- MnZnS2 (space group Cm): MACE-MPA-0 (machine-learned potential) shear modulus (Hill average) 17.01 GPa, Young's modulus (Hill average) 46.31 GPa, highest zone-centre vibration of the computed cell 300.9 cm⁻¹, Poisson's ratio (Hill average) 0.361, longitudinal speed of sound in a polycrystal 4.630 km/s, transverse speed of sound in a polycrystal 2.160 km/s
- LaAlInN3 (space group No. 156): PET-MAD-S 1.6 (machine-learned potential) shear modulus (Hill average) 49.50 GPa, Young's modulus (Hill average) 134.8 GPa, elastic constant C11 238.1 GPa, elastic constant C12 141.5 GPa, elastic constant C13 91.76 GPa, elastic constant C33 337.4 GPa
- CdZn3S3Se (space group R3m): Stillinger-Weber (force field) shear modulus (Hill average) 37.03 GPa, Young's modulus (Hill average) 96.59 GPa, elastic constant C11 134.6 GPa, elastic constant C12 58.09 GPa, elastic constant C13 53.50 GPa, elastic constant C33 141.0 GPa
- In2AlBi3 (space group No. 156): MACE-MPA-0 (machine-learned potential) shear modulus (Hill average) 11.17 GPa, Young's modulus (Hill average) 30.15 GPa, elastic constant C11 51.27 GPa, elastic constant C12 26.41 GPa, elastic constant C13 23.63 GPa, elastic constant C33 51.76 GPa
- wurtzite LiCl: PBEsol+U shear modulus (Hill average) 7.71 GPa, Young's modulus (Hill average) 21.05 GPa, elastic constant C11 36.59 GPa, elastic constant C12 22.09 GPa, elastic constant C13 20.34 GPa [expt.: LiCl (NaCl structure, Fm-3m): Young's modulus 47.97 GPa (polycrystal, 298 K, Voigt-Reuss-Hill average of single-crystal constants, from single-crystal elastic constants); LiCl (rock salt, Fm-3m): shear modulus 19.23 GPa (295 K, Hill average of measured single-crystal constants, ultrasonic pulse)]
- MoCoP2 (space group No. 164): MACE-MPA-0 (machine-learned potential) shear modulus (Hill average) 101.2 GPa, Young's modulus (Hill average) 264.7 GPa, elastic constant C11 312.6 GPa, elastic constant C12 192.2 GPa, elastic constant C13 157.3 GPa, elastic constant C33 432.5 GPa
- Cs2NaI3 (space group No. 164): PET-MAD-S 1.6 (machine-learned potential) shear modulus (Hill average) 4.82 GPa, Young's modulus (Hill average) 12.64 GPa, elastic constant C11 14.24 GPa, elastic constant C12 7.58 GPa, elastic constant C13 9.79 GPa, elastic constant C33 21.56 GPa
- LuIn3 (space group No. 221), fixed LaIn3 cell: MACE-MPA-0 (machine-learned potential) shear modulus (Hill average) 16.47 GPa, Young's modulus (Hill average) 40.38 GPa, elastic constant C11 43.76 GPa, elastic constant C12 14.97 GPa, elastic constant C44 18.02 GPa, Poisson's ratio (Hill average) 0.226
- Sn6C5Ge (space group No. 157): MACE-MPA-0 (machine-learned potential) shear modulus (Hill average) 43.04 GPa, Young's modulus (Hill average) 114.2 GPa, elastic constant C11 173.5 GPa, elastic constant C12 89.88 GPa, elastic constant C13 70.08 GPa, elastic constant C33 178.5 GPa
- ordered NiGe0.25Si0.75 (space group No. 6): PET-OMat-S (machine-learned potential) shear modulus (Hill average) 58.06 GPa, Young's modulus (Hill average) 154.9 GPa
- Co (space group Im-3m): SevenNet-0 (machine-learned potential) (remark: doubtful: the cell is unstable against strain in DFT) shear modulus (Hill average) 40.57 GPa, Young's modulus (Hill average) 104.8 GPa, elastic constant C11 86.07 GPa, elastic constant C12 82.34 GPa, elastic constant C44 126.4 GPa, Poisson's ratio (Hill average) 0.291 [expt.: Co (P63/mmc): shear modulus 76.3 GPa, Poisson's ratio 0.32 (single crystal, Voigt-Reuss average of measured single-crystal constants); Co (hexagonal, P63/mmc): Young's modulus 209 GPa]
- ordered In0.75Ga0.25N (space group No. 215): PET-OMat-S (machine-learned potential) shear modulus (Hill average) 65.78 GPa, Young's modulus (Hill average) 168.6 GPa, elastic constant C11 181.1 GPa, elastic constant C12 101.9 GPa, elastic constant C44 92.42 GPa, Poisson's ratio (Hill average) 0.281
- Ga2AlP2Sb (space group No. 156): DFT-r2SCAN shear modulus (Hill average) 45.69 GPa, Young's modulus (Hill average) 113.9 GPa, elastic constant C11 143.2 GPa, elastic constant C12 43.47 GPa, elastic constant C13 36.01 GPa
- Ti2ZrMoC4 (space group C2/m): MACE-MPA-0 (machine-learned potential) shear modulus (Hill average) 179.4 GPa, Young's modulus (Hill average) 442.9 GPa, Poisson's ratio (Hill average) 0.234, longitudinal speed of sound in a polycrystal 9.082 km/s, transverse speed of sound in a polycrystal 5.350 km/s, elastic Debye temperature 794.7 K
- ordered ZnS0.5Te0.5 (space group No. 156): DFT-PBEsol shear modulus (Hill average) 26.88 GPa, Young's modulus (Hill average) 70.18 GPa, elastic constant C11 97.06 GPa, elastic constant C12 42.97 GPa, elastic constant C13 34.87 GPa
- ordered Cd0.5Zn0.5S0.5Se0.5 (space group No. 156): PET-MAD-S 1.6 (machine-learned potential) shear modulus (Hill average) 20.96 GPa, Young's modulus (Hill average) 56.29 GPa, elastic constant C11 88.05 GPa, elastic constant C12 46.57 GPa, elastic constant C13 40.28 GPa, elastic constant C33 108.6 GPa